{"compound": "Co₇V₃", "space_group": "C2/m, No. 12", "system": "(100) face, 6.2 Å film", "method": "DFT-PBEsol", "remark": "doubtful", "electron work function [eV]": 4.08}
{"compound": "VCo5", "space_group": "Cmmm", "system": "(100) surface, 8.7 Å film", "method": "MACE-MPA-0 (machine-learned potential)", "surface energy γ [J/m2]": 2.82}
{"compound": "As₂Au₃Ba₆P", "space_group": "Immm, No. 71", "method": "DFT-PBEsol", "B_0 [GPa]": 42}
{"compound": "SnZr₂", "system": "(100) thin film, about 8 Å thick", "method": "DFT-r2SCAN", "average DOS within approximately ±0.2 eV of the Fermi level [states/eV per atom]": 1.235}
{"compound": "MgPt₆Sc", "space_group": "P4/mmm, No. 123", "method": "DFT-HSE06", "atomic volume [Å3/atom]": 15.3}
{"compound": "chromium disilicide (CrSi₂)", "space_group": "Fddd, No. 70", "system": "(010) face, 9.5 Å film", "method": "DFT (LDA)", "net magnetization [μ_B/atom]": 0.23}
{"compound": "AlGa₃In₄Sb₈", "space_group": "Cm, No. 8", "method": "HISS+SOC", "calculated largest gap near E_F [eV]": 0.270, "calculated energy gap between occupied and unoccupied states [eV]": 0.270}
{"compound": "F₆FeMgSn", "space_group": "C2, No. 5", "system": "(100) face, 7.9 Å film", "method": "DFT-HSE06", "net magnetization [μ_B/atom]": 0.44}
{"compound": "A15 trichromium silicide", "system": "Ge_Cr center, 1 in 24", "method": "BEEF-vdW", "remark": "doubtful: it includes the strain energy of another functional's geometry", "ΔE_sub [eV]": 2.09}
{"compound": "Ge₂Si₂Ti₅W", "space_group": "Cmmm, No. 65", "system": "(100) face, 3.5 Å film", "method": "DFT-HSE06", "electron work function [eV]": 3.92}
{"compound": "Cu₄MgTi", "space_group": "F4̄3m, No. 216", "system": "Vac_Cu⁰ center, 24-atom cell, from the pure elements", "method": "DFT-HSE06", "remark": "doubtful: it includes the strain energy of another functional's geometry", "energy of formation [eV]": 1.12}
{"compound": "MgTe₃Zn₂", "space_group": "I4̄m2, No. 119", "system": "Vac_Te⁰ center (next to 4 Zn), 30-atom cell", "method": "GW (G₀W₀@r2SCAN)", "calculated largest gap near E_F [eV]": 2.766, "calculated energy gap between occupied and unoccupied states [eV]": 2.766}
{"compound": "silver aluminate (AgAlO₂)", "space_group": "Pna2₁, No. 33", "method": "rMGGAC", "calculated largest gap near E_F [eV]": 1.352, "calculated energy gap between occupied and unoccupied states [eV]": 1.352, "lab value": "optical gap 2.95 eV (at an unstated temperature, on a powder)"}
{"compound": "Mg2YCu2Ge2", "space_group": "R-3m", "system": "In substituting for Ge, 1 in 8", "method": "PET-OMAD-S (machine-learned potential)", "ΔE_sub [eV]": 0.81}
{"compound": "AlOY₃", "space_group": "R3̄m, No. 166", "system": "Fe_Al center, 1 in 7", "method": "DFT-r2SCAN", "ΔE_sub [eV]": 1.43}
{"compound": "Hf₂Rh₄ScZn", "space_group": "R3̄m, No. 166", "system": "(101̄0) face, 6.4 Å film", "method": "DFT-r2SCAN", "average nearest-neighbor distance ⟨d_NN⟩ [Å]": 2.592, "film thickness t from the outermost nuclear positions [Å]": 5.312, "shortest nearest-neighbor distance [Å]": 2.500}
{"compound": "iridium oxide (IrO₂)", "space_group": "P4₂/mnm, No. 136", "system": "Ca_Ir center, 1 in 8", "method": "MS2", "remark": "doubtful: it includes the strain energy of another functional's geometry", "ΔE_sub [eV]": -3.22}
{"compound": "MgZn2S3", "space_group": "Cmc21", "method": "DFT-PBEsol", "cell parameter a [Å]": 11.59, "unit-cell parameter b [Å]": 6.693, "lattice constant c [Å]": 6.284, "ρ_calc [g/cc]": 3.424, "average nearest-neighbor distance ⟨d_NN⟩ [Å]": 2.343, "mean bond length at the Mg site for 4-fold coordination [Å]": 2.443}
{"compound": "elpasolite-type AlF₆NaRb₂", "system": "Pb_Al center, 1 in 4", "method": "DFT-r2SCAN", "M_tot per cell [μ_B]": 0.999, "maximum atom-resolved spin moment [μ_B]": 0.348}
{"compound": "Au2CuAgIn4Te8", "space_group": "Amm2", "method": "PBEsol+D3(BJ)", "calculated band gap E_g [eV]": 0.00}
{"compound": "dimolybdenum carbide (Mo₂C)", "space_group": "Pnnm, No. 58", "system": "(010) face, 13.0 Å film", "method": "optB88-vdW", "electron work function [eV]": 3.34, "lab value": "Mo2C (phase not stated): work function 4.74 eV"}
{"compound": "Cu₅Pd₄", "space_group": "Immm, No. 71", "system": "(010) face, 8.0 Å film", "method": "PET-MAD-S 1.6 (machine-learned potential)", "surface energy γ [J/m2]": 1.90}
{"compound": "Mg3CdZn2O6", "space_group": "C222", "system": "neutral Mg interstitial, 24-atom cell, from the pure elements", "method": "DFT-PBEsol", "energy of formation [eV]": 2.10}
{"compound": "NiP₂Zr", "space_group": "P4/nmm, No. 129", "system": "(100) face, 7.2 Å film", "method": "DFT-PBEsol", "average DOS within approximately ±0.2 eV of the Fermi level [states/eV per atom]": 0.661}